DFT results

Task: estimate the PBEsol result for Ta$_{2}$RhRu [P4/mmm, #123].
Answer: lowest optical phonon at the zone centre (negative if imaginary) 65.05 cm⁻¹

Q: What does optB86b-vdW give for Ru$_{2}$RhPt [P2/m, #10]?
A: The calculated band gap is 0.0 eV.

Task: estimate the HSE06 result for Mg$_{4}$ZnO$_{5}$ [Immm, #71] (-1% biaxial strain parallel to (010)).
Answer: calculated smallest direct gap 5.561 eV

Task: estimate the r²SCAN+rVV10 result for MnZnS$_{2}$ [P$\bar{4}$m2, #115] (in the MnZnSe$_{2}$ lattice).
Answer: highest zone-centre vibration of the computed cell 297.4 cm⁻¹ and largest spin moment on one atom 4.224 μB

Q: What does QSGW give for InAlP$_{2}$ [P3m1, #156] (-2.25% uniaxial strain parallel to [0001])?
A: The calculated band gap is 2.5 eV.
In experiments on Al0.5In0.5P (alloy, F-43m), the smallest direct gap is 2.69 eV (film, 5 K).

Q: What does PBEsol give for L12 TiCo$_{3}$ [Pm$\bar{3}$m, #221] (ε$_{biax}$ = +1.5% in the (001) plane, all other strains zero)?
A: The density of states within about 0.2 eV of the Fermi level is 1.209 states/eV per atom, the mean Fermi velocity is 2.331 10⁵ m/s, the spin polarisation near the Fermi level is -62.87 %, the largest spin moment on one atom is 1.095 μB, the energy relative to the unstrained cell is 5.941 meV/atom and the mean in-plane stress, positive in tension is 6.052 GPa.

Q: What does PBEsol give for SnSi$_{3}$ [Imm2, #44] (-1.6% uniaxial strain parallel to [001])?
A: The volume is 23 Å³ per atom.

Q: What does PET-OMat-S+D3(BJ) (machine-learned potential) give for SrRuZnH6 [R3m] (on the lattice of SrRuCdH6)?
A: The lowest optical phonon at the zone centre (negative if imaginary) is 61.08 cm⁻¹.

Q: What does HSE06 give for InAl$_{3}$Sb$_{4}$ [P3m1, #156] (+2% biaxial strain parallel to (11$\bar{2}$0))?
A: The strain normal to the (11-20) plane is -1.132 %.

Task: estimate the Stillinger-Weber (force field) result for Zn$_{2}$TeSe [Cm, #8].
Answer: volume 33 Å³ per atom

Q: What does r²SCAN-L give for MoPt2-type VNi$_{2}$ (-0.8% biaxial strain parallel to (001))?
A: The density of states within about 0.2 eV of the Fermi level is 0.840 states/eV per atom and the mean Fermi velocity is 3.524 10⁵ m/s.

Q: What does PBEsol give for AgMgCuSe$_{2}$ [P2/c, #13]?
A: The mean electron mass is 0.31 electron masses.

Q: What does rVV10 give for Au$_{2}$SiS$_{3}$ [Cmc2$_{1}$, #36]?
A: The mean electron mass is 0.44 electron masses.

Q: What does PET-OMat-S (machine-learned potential) give for monoclinic Sn2Pb2SeSTe2 [P2/m, monoclinic]?
A: The shear modulus (Hill average) is 21.68 GPa, the Young's modulus (Hill average) is 55.60 GPa, the highest zone-centre vibration of the computed cell is 159.2 cm⁻¹, the Poisson's ratio (Hill average) is 0.282, the longitudinal speed of sound in a polycrystal is 3.226 km/s and the transverse speed of sound in a polycrystal is 1.776 km/s.

Task: estimate the r²SCAN result for Rh$_{2}$ZnIn [P4/mmm, #123] (-2% biaxial strain parallel to (110)).
Answer: lattice constant a 3.100 Å, lattice constant c 6.032 Å, density 11.07 g/cm³, mean distance to the nearest neighbour 2.602 Å, shortest distance from In to its first shell of neighbours 2.683 Å and longest distance from In to its first shell of neighbours 3.100 Å

Q: What does r²SCAN+rVV10 give for CuNiGe$_{3}$O$_{8}$ [Cm, #8] (-1.5% biaxial strain parallel to (100))?
A: The volume is 10 Å³ per atom.

Task: estimate the r²SCANh result for InGa$_{3}$PAs$_{3}$ [R3m, #160] (+1% uniaxial strain parallel to [1$\bar{1}$00]).
Answer: calculated band gap 0.9 eV

Task: estimate the r²SCAN result for HfCuNi [I4mm, #107] (in the HfPdNi lattice).
Answer: density of states within about 0.2 eV of the Fermi level 0.379 states/eV per atom, mean Fermi velocity 4.990 10⁵ m/s, Drude plasma energy (mean over directions) 4.278 eV, Drude plasma energy (in the basal plane) 4.530 eV, Drude plasma energy (along c) 3.721 eV and resistivity times mean free path, ρλ (mean over directions) 14.69 10⁻¹⁶ Ω m²

Q: What does HSE06 give for Sc2Al3 [P4/m]?
A: The energy of formation is -0.5 eV per atom.

Q: What does PET-MAD-S 1.6 (machine-learned potential) give for Mg$_{3}$Cu$_{3}$Ge [R$\bar{3}$m, #166]?
A: The volume is 16 Å³ per atom.

Task: estimate the PBEsol result for Zn2Hg2SeTe3 [Pmm2].
Answer: elastic Debye temperature 173.8 K

Task: estimate the PBEsol+D3(BJ) result for SrLiAs [P6$_{3}$/mmc, #194].
Answer: mean electron mass 0.39 electron masses

Q: What does PBEsol give for BaAl$_{2}$H$_{2}$ [P$\bar{3}$m1, #164]?
A: The energy of formation is -0.4 eV per atom.

Q: What does GW (G0W0 from HSE06) give for CsSnTlCl$_{6}$ [P312, #149]?
A: The calculated band gap is 3.8 eV.

Q: What does HSEsol give for Co3AgC [Pm-3m] (remark: doubtful; without LO-TO splitting)?
A: The top optical phonon is 693 cm⁻¹.

Q: What does LDA give for Hf$_{3}$Zn$_{2}$In [P4/mmm, #123]?
A: The volume is 18 Å³ per atom.

Q: What does rVV10 give for Sn$_{2}$PbGeSe$_{2}$Te$_{2}$ [Pm, #6] (+1.6% biaxial strain parallel to (001))?
A: The volume is 32 Å³ per atom.

Q: What does r²SCAN give for Pb$_{2}$ZnSnSe$_{4}$ [P2/m, #10]?
A: The density of states within about 0.2 eV of the Fermi level is 0.049 states/eV per atom.

Task: estimate the r²SCAN result for Mn3HgTe4 [Pm] (remark: not the ground state).
Answer: volume 33 Å³ per atom

Q: What does rVV10 give for ScGaTe3 [Cmc21]?
A: The energy of formation is -0.7 eV per atom.

Q: What does r²SCAN give for In2Ga2As3Sb [P3m1] (remark: without LO-TO splitting)?
A: The top optical phonon is 250 cm⁻¹.

Task: estimate the LDA result for InTaF$_{6}$ [Fm$\bar{3}$m, #225] (remark: without LO-TO splitting).
Answer: top optical phonon 693 cm⁻¹